[PBE+D3(BJ)] Zn4SSe3 (space group Cm): theoretical widest DOS gap near the Fermi level EF = 1.446 eV, theoretical electronic gap between occupied and empty levels = 1.446 eV
[PBE0] rutile TiO2: theoretical widest DOS gap near the Fermi level EF = 4.083 eV, theoretical electronic gap between occupied and empty levels = 4.083 eV [measured: band gap 3.0 eV (rutile, bulk)]
[HSE06] rhombohedral CoCO3 (space group R-3c), neutral vacant O site (Va(O)), simulation box of 40 atoms (remark: doubtful): theoretical widest DOS gap near the Fermi level EF = 3.669 eV
[HSE06] trigonal ZrHf2S2Se4 (space group P3m1): theoretical widest DOS gap near the Fermi level EF = 0.869 eV, theoretical electronic gap between occupied and empty levels = 0.869 eV
[HSE06] trigonal Cd2MgSeTe2 (space group P3m1): theoretical widest DOS gap near the Fermi level EF = 1.377 eV, theoretical electronic gap between occupied and empty levels = 1.377 eV
[PBEsol] cubic Na3OBr (space group Pm-3m), S-on-Br substitution (S(Br)), dopant: S, 25%: theoretical widest DOS gap near the Fermi level EF = 2.056 eV, theoretical electronic gap between occupied and empty levels = 0.000 eV
[HSE06@PBE] ZrSi2N4 (space group Pm): theoretical widest DOS gap near the Fermi level EF = 3.488 eV, theoretical electronic gap between occupied and empty levels = 3.488 eV
[PBE0@PBE] beta-Ga2O3 (space group C2/m): theoretical widest DOS gap near the Fermi level EF = 4.845 eV, theoretical electronic gap between occupied and empty levels = 4.845 eV [measured: band gap 4.6 eV (beta, monoclinic, powder, 300 K, diffuse reflectance)]
[PBE+D3] orthorhombic ordered Mg0.2Zn0.8O (space group Imm2): theoretical widest DOS gap near the Fermi level EF = 1.077 eV, theoretical electronic gap between occupied and empty levels = 1.077 eV [measured: Mg0.2Zn0.8O (wurtzite, P63mc): band gap 3.58 eV (film, 300 K, UV-Vis transmittance and reflectance)]
[HSEsol] trigonal Pb2K2Si2O7 (space group P-3): theoretical widest DOS gap near the Fermi level EF = 4.161 eV, theoretical electronic gap between occupied and empty levels = 4.161 eV
[HSE06@PBE] cubic Sn2K2O3 (space group I213): theoretical widest DOS gap near the Fermi level EF = 1.747 eV, theoretical electronic gap between occupied and empty levels = 1.747 eV
[HSE06] NaCl-type LiH: theoretical widest DOS gap near the Fermi level EF = 3.979 eV, theoretical electronic gap between occupied and empty levels = 3.979 eV
[HSE06@PBE] trigonal ordered WS1.5Se0.5 (space group P3m1), neutral interstitial O atom (O(i)), simulation box of 36 atoms: theoretical widest DOS gap near the Fermi level EF = 0.858 eV, theoretical electronic gap between occupied and empty levels = 0.858 eV
[PBEsol] MgBeZn4Se6 (space group P3m1), Sb substituting for Zn (site 1 of 4), 1 in 12: theoretical widest DOS gap near the Fermi level EF = 1.045 eV, theoretical electronic gap between occupied and empty levels = 0.000 eV
[PBEsol] trigonal Zn2MgTe3 (space group P3m1): theoretical widest DOS gap near the Fermi level EF = 1.272 eV, theoretical electronic gap between occupied and empty levels = 1.272 eV
[PBE0] orthorhombic Na3Sb (space group Cmcm), at a (11-20) biaxial strain of -1.2%: theoretical widest DOS gap near the Fermi level EF = 1.961 eV, theoretical electronic gap between occupied and empty levels = 1.961 eV [measured: Na3Sb (hexagonal, Na3As type, P63/mmc): band gap 1.1 eV (n-type)]
[HSE06] monoclinic MnNaO2 (space group P2/c): theoretical widest DOS gap near the Fermi level EF = 3.710 eV, theoretical electronic gap between occupied and empty levels = 3.710 eV, maximum spin magnetic moment on a single atom = 3.723 μ_B [measured: MnNaO2 (C2/m): ordered moment 2.92 μB (for Mn)]
[PBEsol+D3(BJ)] trigonal ordered Mg0.5Cd0.5S0.5Se0.5 (space group P3m1), Al-on-Mg substitution (Al(Mg)), 1 in every 9 substituted: theoretical widest DOS gap near the Fermi level EF = 1.715 eV, theoretical electronic gap between occupied and empty levels = 0.000 eV
[HSE06@PBE] PbSn3O4, neutral vacant Pb site (Va(Pb)) in a sheet, simulation box of 32 atoms: theoretical widest DOS gap near the Fermi level EF = 2.088 eV, theoretical electronic gap between occupied and empty levels = 1.526 eV
[PBEsol] A-type Sc2O3, F-on-O substitution (F(O)) (4-fold site), 1 in every 18 substituted: theoretical widest DOS gap near the Fermi level EF = 3.606 eV, theoretical electronic gap between occupied and empty levels = 0.000 eV [measured: undoped Sc2O3 (Ia-3): band gap 5.9 eV (single crystal)]
[HSE03] calcite-type GaBO3 (space group R-3c): theoretical widest DOS gap near the Fermi level EF = 5.921 eV, theoretical electronic gap between occupied and empty levels = 5.921 eV
[PBE] trigonal VMg2Br6 (space group P-31m), Se-on-Br substitution (Se(Br)), dopant: Se, 16.7%: theoretical widest DOS gap near the Fermi level EF = 0.479 eV, theoretical electronic gap between occupied and empty levels = 0.233 eV
[PBE+U] rhombohedral ordered Ga0.5Al0.5Sb (space group R3m): theoretical widest DOS gap near the Fermi level EF = 0.347 eV, theoretical electronic gap between occupied and empty levels = 0.347 eV
[PBE] eitelite MgNa2C2O6: theoretical widest DOS gap near the Fermi level EF = 4.485 eV, theoretical electronic gap between occupied and empty levels = 4.485 eV
[HSE06@PBE] gamma-Si3N4, neutral vacant Si site (Va(Si)) (4-fold site), simulation box of 28 atoms: theoretical widest DOS gap near the Fermi level EF = 1.897 eV, theoretical electronic gap between occupied and empty levels = 1.862 eV [measured: undoped Si3N4 (γ, spinel, Fd-3m): band gap 5.05 eV]
[r2SCAN] Zn2TeSe (space group P-4m2), As substituting for Se, 1 in 8: theoretical widest DOS gap near the Fermi level EF = 1.429 eV, theoretical electronic gap between occupied and empty levels = 0.000 eV [measured: undoped ZnSe0.5Te0.5 (alloy, F-43m): band gap 2.12 eV]
[PBEsol+D3] LiCuIn2Se4 (space group I-4): theoretical widest DOS gap near the Fermi level EF = 0.384 eV, theoretical electronic gap between occupied and empty levels = 0.384 eV [measured: LiCuIn2Se4 (alloy, I-42d): band gap 1.5 eV]
[HSE03] Mg3Zn2O5 (space group I4/mmm): theoretical widest DOS gap near the Fermi level EF = 3.760 eV, theoretical electronic gap between occupied and empty levels = 3.760 eV
[PBEsol] tetragonal TiPbO3, Ga-on-Pb substitution (Ga(Pb)), dopant: Ga, 12.5%: theoretical widest DOS gap near the Fermi level EF = 0.987 eV, theoretical electronic gap between occupied and empty levels = 0.464 eV
[HSE06@PBE] AlSb (space group F-43m), neutral Sb-on-Al antisite, 32-atom cell: theoretical widest DOS gap near the Fermi level EF = 0.674 eV, theoretical electronic gap between occupied and empty levels = 0.674 eV [measured: undoped AlSb (F-43m): band gap 1.63 eV (300 K, bulk)]
[PBEsol] ilmenite NbLiO3: theoretical widest DOS gap near the Fermi level EF = 3.975 eV, theoretical electronic gap between occupied and empty levels = 3.975 eV [measured: NbLiO3 (R3c): band gap 4.0 eV (approximate)]
[r²SCANh] InSb (space group P3m1), Ga substituting for In, 1 in 18: theoretical widest DOS gap near the Fermi level EF = 0.330 eV, theoretical electronic gap between occupied and empty levels = 0.330 eV [measured: undoped InSb (zinc blende, F-43m): band gap 0.17 eV (300 K, FTIR transmittance)]